Computed values

Within GGA-PBEsol, Y₂NBi (P4/nmm, #129) (+2.25% shear strain between [100] and [001]) is found to have a calculated band-gap energy of 0.00 eV.
ε-indium sulphide was studied in DFT-LDA (remark: doubtful: the gap is so narrow that the bands may be inverted), where its hole conductivity effective mass (directional harmonic mean) equals 0.658 mₑ.
Cu₂InGa₄ (C2/m, #12) (-3% biaxial strain in the (100) plane) was studied in r²SCAN, where its calculated band-gap energy equals 0.00 eV.
Within HSE, RbLiGeF₆ (P312, #149) is found to have a conduction-band effective mass of 0.63 mₑ.
MnNi₇ (I4/mmm, #139) was studied in MEAM (force field), where its mean atomic volume equals 11.1 Å^3/atom.
arsenic dioxide (Im3̄m, #229) was studied in rev-vdW-DF2, where its mean atomic volume equals 11.8 Å^3/atom. Experimentally, AsO2 (Pnma) has a volume of 13.63 Å³/atom (diffraction).
Within CHGNet 0.3.0 (machine-learned potential), L12 CrPt3 (Pm-3m) (+1.5% biaxial strain in the (110) plane) is found to have a mean atomic volume of 15.2 Å^3/atom. Experiment gives unstrained CrPt3 (Pm-3m) a volume of 14.52 Å³/atom (diffraction).
AlTa2W8 (C2/m) was studied in PET-MAD-S 1.6 (machine-learned potential), where its compression modulus equals 207 GPa.
Within PET-OMat-S+D3(BJ) (machine-learned potential), ZrGeO4 (I41/amd) is found to have a compression modulus of 198 GPa. Experimentally, ZrGeO4 (I41/a) has a bulk modulus of 238 GPa.
Ba₂PbRu₃O₉ (R3̄m, #166) was studied in SevenNet-l3i5 (machine-learned potential), where its elastic stiffness c44 equals 9.82 GPa, its polycrystalline Poisson's ratio ν (Hill average) equals 0.401, its longitudinal sound velocity v_l (polycrystalline) equals 4.413 km/s, its isotropic aggregate V_S equals 1.796 km/s and its Debye temperature from elastic constants equals 250.8 K.
NaFeAlH₆ (P312, #149) (-1.5% biaxial strain in the (0001) plane) was studied in PET-MAD-S 1.6 (machine-learned potential), where its mean atomic volume equals 8.7 Å^3/atom.
Within PET-MAD-S 1.6 (machine-learned potential), AuZn5 (F-43m) is found to have a compression modulus of 94 GPa.
Tl₂MnFCl₃ (Immm, #71) was studied in DFT-LDA (remark: not the ground state; doubtful: it includes the strain energy of another functional's geometry), where its heat of formation equals -1.25 eV per atom.
Ag6CdIn (P4/mmm) was studied in WC, where its calculated band-gap energy equals 0.00 eV.
Zr₅Se₄ (I4/m, #87) was studied in r²SCAN, where its mean atomic volume equals 22.2 Å^3/atom.
Within r²SCAN, C₈H₈I₄ (P2₁/c, #14) (+3% uniaxial strain along [010], other dimensions held) is found to have a conduction-band effective mass of 1.84 mₑ.
Within AM05, lithium cobaltate (P6₃/mmc, #194) is found to have a heat of formation of -1.55 eV per atom. In experiments on LiCoO2 (R-3m), the formation enthalpy is -678.1 kJ/mol (powder, 298 K, high-temperature oxide melt drop solution calorimetry).
Sr₂HfZrSb₄ (P2/m, #10) (on the lattice of Ca2HfZrSb4) was studied in SCAN+rVV10, where its average DOS within approximately ±0.2 eV of the Fermi level equals 0.181 states/eV per atom.
W₃ZrS₈ (P6̄m2, #187) (on the lattice of W3VS8) was studied in r2SCAN+D3(BJ), where its mean distance to the closest neighbouring atom equals 2.423 Å and its mean distance d_avg of the 6 nearest atoms from the Zr site equals 2.482 Å.
Ti₄ZrTe₁₀ (P3̄m1, #164) was studied in rev-vdW-DF2, where its heat of formation equals -0.75 eV per atom.
Within r²SCAN, MgPbSnTe₃ (P3m1, #156) is found to have a hole conductivity effective mass (directional harmonic mean) of 0.166 mₑ, a polycrystalline shear modulus in the Voigt-Reuss-Hill approximation of 24.21 GPa, an E_VRH of 61.63 GPa, an elastic stiffness c11 of 74.45 GPa and an elastic stiffness c12 of 28.05 GPa.
Within r2SCAN+rVV10, TiCr₂S₆ (C2/m, #12) (-1.5% uniaxial strain along [010]) is found to have a mean atomic volume of 17.7 Å^3/atom.
Within GGA-PBEsol, NpCo2Ge2 (I4/mmm) is found to have a spin polarisation of the electronic states near the Fermi level of 71.19 %.
Within DFT-LDA, Hf₂Fe₂In (P4/mbm, #127) (remark: doubtful: it includes the strain energy of another functional's geometry) is found to have a heat of formation of -0.22 eV per atom.